First-principles data

B2 PdAl in Pm-3m was studied in MACE-MPA-0 (machine-learned potential), where its atomic volume equals 14.4 A^3/atom. Mg<sub>2</sub>TiSiO<sub>6</sub> in R-3 (R-3 configuration, 100% heteroatomic pairs) was studied in rigid-ion Morse (force field), where its G<sub>H</sub> equals 78.16 GPa, its E<sub>VRH</sub> equals 204.9 GPa, its Γ-point frequency of the computational cell's topmost phonon branch equals 861.8 cm⁻¹, its E − E(R3 ordering) equals 2.638 meV per atom, its polycrystalline Poisson's ratio ν (Hill average) equals 0.311 and its v<sub>L</sub> (polycrystal) equals 8.780 km/s. MnNiF4 in Cmmm (+0.75% biaxial strain in the (100) plane) was studied in PBEsol, where its net magnetic moment μ equals 0.50 μ_B/atom. hcp Pd was studied in PBEsol, where its density of states within about 0.2 eV of the Fermi energy equals 2.399 states/eV per atom and its average band velocity magnitude at E<sub>F</sub> equals 2.403 10⁵ m/s. TiRu<sub>3</sub>Al<sub>6</sub> in Amm2 ((010) plane strained biaxially by +2%, remaining dimensions unchanged) was studied in r²SCAN+rVV10, where its density of states within about 0.2 eV of the Fermi energy equals 0.362 states/eV per atom. Within LDA, greenockite (CdS) is found to have an atomic volume of 24.1 A^3/atom. As measured, it has a volume of 25.12 Å³/atom (diffraction). beta-NaS in P63/mmc (+0.5% biaxial strain in the (0001) plane) was studied in GW (G₀W₀@PBE), where its calculated E<sub>gap</sub> equals 2.98 eV. HfZr<sub>3</sub>Se<sub>8</sub> in C2/m (applied [100]–[010] shear of +3.6%) was studied in PET-OMat-S (machine-learned potential), where its energy difference ΔE with respect to the unstrained lattice equals 6.090 meV per atom and its τ<sub>shear</sub> equals 2.227 GPa. Within MACE-MPA-0 (machine-learned potential), HfTaNb<sub>2</sub>N<sub>4</sub> in R-3m (remark: without LO-TO splitting) is found to have a maximum zone-center phonon frequency (no LO-TO splitting) of 504 cm⁻¹. CoCu<sub>2</sub>Al<sub>3</sub> in Fmm2 was studied in SevenNet-l3i5 (machine-learned potential), where its min. optical phonon freq. at Γ (imag. as negative) equals 49.05 cm⁻¹. Within PBEsol, alpha-B in R-3m (-1.5% strain applied along the [1-100] axis) is found to have a static k value of 9.7. Measurements on unstrained B (phase not stated) find a static permittivity of 12 (approximate value). CdSnZn<sub>2</sub>O<sub>4</sub> in Imm2 was studied in mBJ, where its electron band mass equals 0.71 m₀. Sr<sub>2</sub>TiSnO<sub>6</sub> in Fm-3m (+2% strain applied along the [110] axis) was studied in PBE, where its calculated E<sub>gap</sub> equals 3.07 eV. BAl3Sb2As2 in Amm2 was studied in r²SCAN+D3(BJ), where its bulk modulus K equals 73 GPa. FeCoNi<sub>2</sub> in Pmm2 ((001)-plane biaxial strain: -1%) was studied in PET-OMat-S (machine-learned potential), where its atomic volume equals 10.9 A^3/atom. BiF<sub>5</sub> in I4/m was studied in PBE+D3(BJ) (remark: doubtful), where its atomic volume equals 15.6 A^3/atom. As measured, BiF5 (I4/m) has a volume of 15.26 Å³/atom (diffraction). Within optB88-vdW, VBrCl in Cm (remark: doubtful: it includes the strain energy of another functional's geometry) is found to have a formation energy per atom of -1.54 eV atom⁻¹. Ca<sub>2</sub>AlTaO<sub>6</sub> in P4/mmm was studied in r²SCAN+D3(BJ) (remark: without LO-TO splitting), where its maximum zone-center phonon frequency (no LO-TO splitting) equals 839 cm⁻¹. Within PBEsol, Ni<sub>2</sub>NBr in P3m1 (at 20 GPa) is found to have a ΔV/V of -12.05 %. BaCaYPO<sub>6</sub> in F-43m was studied in PBE, where its calculated E<sub>gap</sub> equals 4.31 eV. WP in P6<sub>3</sub>mc was studied in r²SCAN (remark: doubtful), where its average band velocity magnitude at E<sub>F</sub> equals 4.632 10⁵ m/s. wurtzite GaP in P6<sub>3</sub>mc (applied [0001]–[11-20] shear of +5.4%) was studied in r²SCAN (remark: without LO-TO splitting), where its maximum zone-center phonon frequency (no LO-TO splitting) equals 374 cm⁻¹. In the lab, unstrained GaP (F-43m) shows a highest zone-centre phonon of 366 cm⁻¹ (300 K, infrared reflectivity). R8 Ge in R-3 was studied in PBEsol, where its a-axis length equals 9.865 angstrom, its c equals 5.859 angstrom, its crystallographic density D<sub>x</sub> equals 5.862 g cm⁻³ and its mean distance to the closest neighbouring atom equals 2.485 angstrom. As measured, Ge (Fd-3m) has a density of 5.33 g/cm³ (300 K). Within PBEsol, Al<sub>3</sub>P<sub>2</sub>As in Imm2 (at the lattice parameters of Ga<sub>3</sub>P<sub>2</sub>As) is found to have a min. optical phonon freq. at Γ (imag. as negative) of 104.0 cm⁻¹, a mean electronic dielectric constant ε<sub>∞</sub> of 8.661 and an orientationally averaged refractive index in the long-wavelength limit of 2.943.